First-principles data

At the SevenNet-l3i5 (machine-learned potential) level, rhombohedral Cr1 N2 Nb1 (space group R-3m, No. 166) (at 20 GPa) shows a volume of 9.1 Å³/atom.
According to RPBE, fluorite-type MgF2 (space group Fm-3m) has a volume of 10.8 Å³/atom. In the lab, MgF2 (P42/mnm) shows a volume of 10.73 Å³/atom (diffraction).
At the optB88-vdW level, AuCu3-type LuGa3 (+3% uniaxial strain along [111]) shows a volume of 19.0 Å³/atom. Experimentally, unstrained LuGa3 (Pm-3m) has a volume of 18.11 Å³/atom (diffraction).
According to Stillinger-Weber (force field), rhombohedral Hg1 S2 Zn1 (space group R3m, No. 160) (at 6 GPa) has a volume of 21.0 Å³/atom.